First-principles data

PBE+U predicts that InFeTiO4 in Imma has a V/N of 13 A^3/atom.
SevenNet-l3i5 (machine-learned potential) gives tetragonal ordered Cd₀.₅Zn₀.₅O in P4̄m2, no. 115 a V/N of 15 A^3/atom.
GGA-PBE gives cubic Ca₃PCl₃ in Pm3̄m, no. 221 a V/N of 27 A^3/atom. In the lab, it shows a volume of 26.22 Å³/atom (diffraction).
GGA-PBEsol gives L12-ordered Pt₃Ni a V/N of 14 A^3/atom.
GGA-PBEsol predicts that Pd4GeSn in P-6m2 has a V/N of 16 A^3/atom.
GGA-PBE predicts that cubic Ti₂PbBaO₆ in Fm3̄m, no. 225 has a V/N of 13 A^3/atom.
GGA-PBE predicts that rhombohedral ordered Ga₀.₅Al₀.₅P in R3m, no. 160 (ordering with R3m symmetry, 38% of pairs unlike) has a V/N of 21 A^3/atom.
GGA-PBEsol predicts that ZnAuAlO4 in R3m (at 8 GPa) has a V/N of 11 A^3/atom.
Tersoff (force field) gives triclinic ordered Si₀.₅Ge₀.₅ in P1, no. 1 (under 5 GPa) (remark: doubtful: it relaxed to a cell whose proportions differ from the given one's by over 8%) a V/N of 18 A^3/atom.
r²SCAN gives Hf3Zr2N5 in R-3m (+2% uniaxial strain along [1-100]) a V/N of 12 A^3/atom.
GGA-PBEsol predicts that monoclinic ordered Mg₀.₂₅Zn₀.₇₅S in Pm, no. 6 (uniaxial strain ∥ [010]: +2.4%) has a V/N of 20 A^3/atom.
GGA-PBE gives hexagonal NbZrN₂ in P6̄m2, no. 187 (uniaxial strain ∥ [112̄0]: +3.6%) a V/N of 12 A^3/atom.
WC gives trigonal InBN₂ in P3m1, no. 156 a V/N of 10 A^3/atom.
PET-OMAD-S (machine-learned potential) predicts that tetragonal Ti₂PbCaO₆ in P4mm, no. 99 (uniaxial strain ∥ [110]: +2.4%) has a V/N of 12 A^3/atom.
GGA-PBEsol gives orthorhombic Sn₈AuPd in C222, no. 21 (-1% isotropic strain within the (001) plane) a V/N of 24 A^3/atom.
SevenNet-l3i5 (machine-learned potential) gives trigonal HfMoP₂ in P3̄m1, no. 164 a V/N of 17 A^3/atom.
MACE-MPA-0 (machine-learned potential) gives cubic MoCsF₃ in Pm3̄m, no. 221 a V/N of 20 A^3/atom.
GGA-PBE predicts that tetragonal SnTiSr₂O₆ in P4/m, no. 83 (-2.25% isotropic strain within the (110) plane) has a V/N of 13 A^3/atom.
MACE-MPA-0+D3(BJ) (machine-learned potential) gives tetragonal ordered Cd₀.₅Zn₀.₅S in P4̄m2, no. 115 a V/N of 22 A^3/atom.
rSCAN gives trigonal TaHf in P3̄m1, no. 164 a V/N of 20 A^3/atom.
MACE-MPA-0 (machine-learned potential) predicts that tetragonal InCuCs₂Br₆ in I4/mmm, no. 139 has a V/N of 35 A^3/atom.
MACE-MPA-0+D3(BJ) (machine-learned potential) gives 1T-SnSe2 in P-3m1 (-1% biaxial strain in the (0001) plane) a V/N of 25 A^3/atom. Experimentally, unstrained SnSe2 (P-3m1) has a volume of 25.73 Å³/atom (diffraction).
SevenNet-0 (machine-learned potential) gives tetragonal NiCo₂Fe in P4/mmm, no. 123 (+3.6% isotropic strain within the (001) plane) a V/N of 10 A^3/atom.
GGA-PBE predicts that B2 AlSc in Pm3̄m, no. 221 has a V/N of 19 A^3/atom.
GGA-PBE predicts that rhombohedral AgMo₆S₈ in R3̄, no. 148 (uniaxial strain ∥ [11̄00]: +1.5%) has a V/N of 19 A^3/atom.
GGA-PBEsol predicts that L21 SnNiCu₂ has a V/N of 13 A^3/atom. Experimentally, SnNiCu2 (Fm-3m) has a volume of 13.26 Å³/atom (diffraction).
PBE+U predicts that rhombohedral HfPbLa₂O₆ in R3̄, no. 148 has a V/N of 17 A^3/atom.
SevenNet-0 (machine-learned potential) gives TaCoW2 in F-43m (remark: not the ground state) a V/N of 15 A^3/atom.
r²SCAN gives trigonal WSiC₂ in P3m1, no. 156 a V/N of 12 A^3/atom.
MACE-MPA-0 (machine-learned potential) gives cubic TaFeCaSrO₆ in F4̄3m, no. 216 a V/N of 13 A^3/atom.
PBEsol+D3(BJ)+SOC gives TiHfO4 in F-43m (-0.5% biaxial strain in the (001) plane) a V/N of 27 A^3/atom.
GGA-PBEsol predicts that monoclinic Ni₃PdGeSi₃ in Pm, no. 6 has a V/N of 13 A^3/atom.